EAM (force field) gives Fe5Pt4Ni4 in I4/m a volume per atom of 12 Å^3/atom.
DFT (PBEsol) gives Ti3Co3Ge2Si in P-62m (-1% [11-20] uniaxial strain) a volume per atom of 13 Å^3/atom.
hybrid DFT (HSE06) gives CdNi2Al in P4/mmm a volume per atom of 13 Å^3/atom.
DFT (PBEsol) predicts that Y5AsSe4 in Immm has a volume per atom of 23 Å^3/atom.
BEEF-vdW gives HfSnTe4 in P-3m1 (at 4 GPa) a volume per atom of 29 Å^3/atom.
PET-MAD-S 1.6 (machine-learned potential) gives Ba3Sn5 in Cmcm (+3% equibiaxial strain in (001)) a volume per atom of 37 Å^3/atom. In experiments on unstrained Ba3Sn5 (Cmcm), the volume is 34.51 Å³/atom (diffraction).
AM05 gives ordered Ba0.5Sr0.5O in P-6m2 a volume per atom of 19 Å^3/atom.
DFT (r2SCAN) predicts that HfTiNbGa in P4mm has a volume per atom of 18 Å^3/atom.
DFT (PBEsol) gives HfVNb2N2 in Amm2 a volume per atom of 13 Å^3/atom.
DFT (PBEsol) gives Ca2MgSe3 in Immm a volume per atom of 24 Å^3/atom.
PET-OMat-S (machine-learned potential) predicts that TaRh2 in Immm has a volume per atom of 15 Å^3/atom.
PET-OMat-S (machine-learned potential) gives tetragonal perovskite SrSnO3 a volume per atom of 14 Å^3/atom. When SrSnO3 (Pnma) is measured, the volume is 13.07 Å³/atom (diffraction).
SCAN gives bcc Sn in Im-3m (at 4.5 GPa) a volume per atom of 25 Å^3/atom. When Sn (I41/amd) at ambient pressure is measured, the volume is 27.05 Å³/atom (diffraction).
DFT (r2SCAN) gives La5AgS8 in I-4 (-0.8% equibiaxial strain in (100)) a volume per atom of 24 Å^3/atom.
DFT (r2SCAN) gives MgPtNiIn in F-43m (pressurized to 4 GPa) a volume per atom of 15 Å^3/atom.
PET-OMat-S (machine-learned potential) predicts that Mg2PtPd3 in Cmmm (+1.5% equibiaxial strain in (001)) has a volume per atom of 16 Å^3/atom.
DFT (r2SCAN) predicts that Li7NbO6 in R3 (-1% equibiaxial strain in (11-20)) has a volume per atom of 9 Å^3/atom.
MACE-MPA-0 (machine-learned potential) gives Sc3Te2S2 in C2/m a volume per atom of 24 Å^3/atom.
hybrid DFT (HSE06) gives Cu2ZnSnS4 in I-4 (+1.6% biaxial strain in the (110) plane) a volume per atom of 21 Å^3/atom. As measured, unstrained Cu2ZnSnS4 (I-4) has a volume of 20.02 Å³/atom (293 K, diffraction).
DFT (PBEsol) gives AuCuO2 in R-3m a volume per atom of 14 Å^3/atom.
Stillinger-Weber (force field) predicts that ordered Cd0.5Hg0.5Se0.25Te0.75 in P3m1 has a volume per atom of 32 Å^3/atom.
MACE-MPA-0 (machine-learned potential) predicts that Ni5Ag3In4 in P3m1 (+4.5% [11-20] uniaxial strain) has a volume per atom of 16 Å^3/atom.
DFT (PBEsol) predicts that MgGaF5 in C2/c has a volume per atom of 12 Å^3/atom.
DFT (r2SCAN) gives Pb2HgSnTeSe3 in Pm a volume per atom of 29 Å^3/atom.